Computed values

When YHfNbO6 [P2/c] is calculated with r²SCAN, the volume per atom is 12 Å3/atom.
When Nd2Zn2SbAsO2 [P2/m] is calculated with HSE, the volume per atom is 20 Å3/atom.
When CsBa2W2ReO12 [C2/c] is calculated with r²SCAN, the volume per atom is 18 Å3/atom.
We ran r²SCAN on Hf2Au [P63/mmc] and found that its volume per atom is 21 Å3/atom. Experimentally, Hf2Au (I4/mmm) has a volume of 20.19 Å³/atom (diffraction).
When Ba3SnS5 [I4/mcm] is calculated with r²SCAN, the volume per atom is 29 Å3/atom.
We ran r²SCAN on lead zirconium oxide (PbZrO3) [R-3] and found that its volume per atom is 17 Å3/atom. When PbZrO3 (Pbam) is measured, the volume is 14.27 Å³/atom (100 K, diffraction).
When iron(III) arsenate (FeAsO4) [P-1] is calculated with r2SCAN+U, the volume per atom is 14 Å3/atom. Experimentally, FeAsO4 (P21/c) has a volume of 12.36 Å³/atom (diffraction).
We ran HSE06+D3 on zincblende beryllium selenide [F-43m] and found that its volume per atom is 16 Å3/atom.
When GdMgBO4 [Pnma] is calculated with r²SCAN, the volume per atom is 10 Å3/atom.
We ran r²SCAN on Ba7PbO8 [R3m] and found that its volume per atom is 21 Å3/atom.
We ran r2SCANh on K15N16O16ClF32 [P1] and found that its volume per atom is 16 Å3/atom.
When In2S3 [I41/amd] is calculated with r²SCAN, the volume per atom is 24 Å3/atom. In experiments on In2S3 (I41/amd), the volume is 23.49 Å³/atom (293 K, diffraction).
When LiAsTeO6 [R3] is calculated with r²SCAN, the volume per atom is 10 Å3/atom.
When ScGa2Al [P-3m1] is calculated with r²SCAN, the volume per atom is 17 Å3/atom.
We ran r2SCAN+rVV10 on Ni2GaSb [Pmn21] and found that its volume per atom is 15 Å3/atom.
We ran GGA-PBEsol on V3O [C2/m] and found that its volume per atom is 11 Å3/atom.
We ran r²SCAN on CoGa3O6 [P21/m] and found that its volume per atom is 10 Å3/atom.
We ran r2SCAN+rVV10 on Li16Zn8Al16Se37S2 [P1] and found that its volume per atom is 23 Å3/atom.
When Ga2Th2O7 [Fd-3m] is calculated with r²SCAN, the volume per atom is 13 Å3/atom.
When lithium nickel vanadate (LiNiVO4) [P2/c] is calculated with r2SCAN+U, the volume per atom is 10 Å3/atom.
We ran HSE on Ca6La6AuGa17O6S36 [P1] and found that its volume per atom is 22 Å3/atom.
We ran r²SCAN on lead pyroarsenate (Pb2As2O7) [C2] and found that its volume per atom is 17 Å3/atom.
We ran r²SCAN on BeGa19Nb4PO40 [P1] and found that its volume per atom is 11 Å3/atom.
When Nd3Sc2Ga3O12 garnet is calculated with r²SCAN, the volume per atom is 13 Å3/atom.